MgGeN2 in R-3m, -1% biaxial strain in the (0001) plane / LDA / calculated smallest valence-to-conduction band gap at the same k-point: 2.819 eV [experiment: MgGeN2 (Pna21): band gap 4.28 eV (film, optical transmittance)]
GaAl2P3 in P3m1 / GW (G₀W₀@PBE) / calculated smallest valence-to-conduction band gap at the same k-point: 2.934 eV
GaS, nanosheet / GGA-PBE / calculated smallest valence-to-conduction band gap at the same k-point: 2.446 eV
cubic BaTiO3 in Pm-3m, -0.5% uniaxial strain along [110] / PBE0 / calculated smallest valence-to-conduction band gap at the same k-point: 3.906 eV [experiment: unstrained BaTiO3 (Pm-3m): band gap 3.41 eV (thermal gap from high-temperature equilibrium conductivity (above 600 C), conductivity minimum vs PO2)]